Simulation summary

Formula; Symmetry; System; Method; Remark; Result; experimental value
SrCa2Hg2; I4/mmm; -; PBEsol; -; formation energy -0.50 eV per atom; -
intermetallic TcRuAl2; No. 123; -; PBEsol; -; formation energy -0.56 eV per atom; -
β-SnS; No. 63; start: HSE06; GW (G0W0 from HSE06); -; computed band-gap energy 0.76 eV; SnS (Pnma): band gap 1.1 eV
intermetallic TiMoRe; No. 164; -; r2SCAN; -; magnetization M 0.00 μB/atom; -
chalcopyrite InLiTe2; -; -; r²SCAN, of the electrons alone, at long wavelengths; -; "refractive index (RI) 2.528; double refraction 0.089"; -
PdAs2; C2/c; -; r2SCAN; -; "theoretical density 7.12 g/cm³; energy above the lowest-energy combination of other phases 14 meV/atom; E_coh per atom 3.61 eV per atom"; PdAs2 (pyrite, Pa-3): density 7.93 g/cm³ (single crystal, calculated from the measured unit cell)
aluminum chloride AlCl3; No. 12; -; HSE06; -; computed band-gap energy 6.58 eV; -
Zr2Rh; P6222; -; PBEsol; -; "theoretical density 8.22 g/cm³; D(EF) 1.06 per eV per atom"; -
lithium barium cobalt hydride LiBaCoH6; No. 8; -; r2SCAN; -; computed minimum direct energy gap 2.45 eV; -
Tc4O11F6; No. 2; -; r²SCAN+rVV10; -; "theoretical density 4.03 g/cm³; energy above the lowest-energy combination of other phases 13 meV/atom; E_coh per atom 4.70 eV per atom"; -
ScVO4; P-43m; -; r2SCAN; without LO-TO splitting; ω_max(Γ) 957 cm^-1; ScVO4 (I41/a): highest zone-centre phonon 826.1 cm⁻¹ (powder, Raman)
AgMgScCl6; P312; -; r²SCAN+rVV10; -; V/N 23.6 Å^3/atom; -